CaCu2O2 in I4_1/amd | rigid-ion Morse (force field) (remark: doubtful: it relaxed to a cell whose proportions differ from the given one's by over 8%) | volume 11.4 Å³/atom
CdZnSeTe in R3m | Stillinger-Weber (force field) | volume 27.8 Å³/atom
FeCoB2 in I-4m2, -1% uniaxial strain along [100] | DFT-PBEsol | magnetic moment 0.37 μB/atom
NaLiPd6 in C2/m | DFT-r2SCAN | volume 15.0 Å³/atom
CsGeClI2 in Pmmm | PET-OMAD-S (machine-learned potential) (remark: without LO-TO splitting) | highest zone-center phonon 144 cm-1
HfSi2N4 in Cc | DFT-r2SCAN (remark: doubtful) | hole mass (harmonic mean over directions) 2.435 m_e
zinc blende magnesium selenide in F-43m | DFT-PBEsol | density 3.279 g/cm³ | mean distance to the nearest neighbour 2.571 Å | lattice constant a 5.937 Å | mean distance from the Mg site to its 4 nearest neighbours 2.571 Å [measured: MgSe (rock salt, Fm-3m): density = 4.21 g/cm³]
Mg2Hg2TeSe3 in R3m | DFT-PBEsol | density 5.812 g/cm³ | mean distance to the nearest neighbour 2.620 Å | lattice constant a 4.368 Å | lattice constant c 42.23 Å | mean distance from the Hg site to its 4 nearest neighbours 2.684 Å
SnSi2O6 in C2, uniaxial strain ε = +2% along [100] | PET-OMAD-S (machine-learned potential) | energy relative to the unstrained cell 0.682 meV/atom | uniaxial stress, positive in tension 0.779 GPa
ScPb2TaO6 in Amm2, under biaxial strain of +4.5% in the (100) plane, other dimensions fixed | DFT-PBE | hole mass (harmonic mean over directions) 0.747 m_e | energy relative to the unstrained cell 26.88 meV/atom | mean in-plane stress, positive in tension 5.931 GPa
PbGe7 in P3m1 | revTPSS (remark: doubtful: it includes the strain energy of another functional's geometry) | formation energy 0.14 eV/atom
Mn3Fe3GaBi in P-6m2, uniaxial strain ε = -3% along [0001] | SCAN | density of states within about 0.2 eV of the Fermi level 0.710 states/eV per atom | spin polarisation near the Fermi level -11.74 % | largest spin moment on one atom 2.446 μB
Al2AsN in Cm | revTPSS | calculated band gap 0.00 eV
CuMnP2O7 in P2_1 | PBE+U | magnetic moment 0.36 μB/atom
PbSiP2 in R3m, pressure: 1 GPa | PBE+D3(BJ) | change in volume -3.049 %
SnSi3C4 in P-43m | DFT-r2SCAN | calculated band gap 2.05 eV
Cs2VF6 in Cmcm | PBE+U | volume 19.6 Å³/atom
CdHg2S3 in Imm2 | RPBE (remark: doubtful: the gap is so narrow that the bands may be inverted) | electron effective mass 0.03 m_e
lanthanum scandate (LaScO3) in I4/mcm | vdW-DF | calculated band gap 3.40 eV [measured: LaScO3 (Pnma): band gap = 6.0 eV (onset of optical conductivity)]
cobalt (Co) in Im-3m | optB86b-vdW | volume 10.7 Å³/atom [measured: Co (Fm-3m): volume = 11.13 Å³/atom (291 K, diffraction)]
Ga3AlP2Sb2 in I2_12_12_1 | PET-OMat-S (machine-learned potential) | bulk modulus 57 GPa
hafnium ditelluride (HfTe2) in P-3m1, under biaxial strain of +2% in the (0001) plane, other dimensions fixed | PBE+D3(BJ) | mean distance to the nearest neighbour 2.888 Å | shortest distance from Te to its first shell of neighbours 2.888 Å | longest distance from Te to its first shell of neighbours 2.888 Å
trigonal selenium in P3_221, uniaxial strain ε = +2% along [0001] | PBE+D3(BJ) | energy relative to the unstrained cell 2.056 meV/atom | uniaxial stress, positive in tension 1.384 GPa
TiMnB in Fmmm | DFT-r2SCAN (remark: doubtful: it includes the strain energy of another functional's geometry) | formation energy -0.31 eV/atom
Ag2In in P6_3/mmc | DFT-r2SCAN | formation energy -0.01 eV/atom
Zn8S7Se in P3m1, at 15 GPa | MACE-MPA-0 (machine-learned potential) | volume 17.8 Å³/atom
WOS in Cmmm | DFT-PBE | density of states within about 0.2 eV of the Fermi level 0.346 states/eV per atom
KNaPbN2 in P-4m2 | PET-MAD-S 1.6 (machine-learned potential) | volume 20.9 Å³/atom
Al3PAs2 in I-4m2 | DFT-PBEsol | hole mass (harmonic mean over directions) 0.267 m_e
CSi5 in P3m1 | DFT-PBEsol | volume 16.6 Å³/atom
KInTe2 in I4/mcm, under biaxial strain of +3% in the (110) plane | GLLB-SC | hole mass (harmonic mean over directions) 0.760 m_e
RuCu2Al in Fm-3m | DFT-PBEsol | resistivity times mean free path, ρλ (mean over directions) 9.760 10⁻¹⁶ Ω m²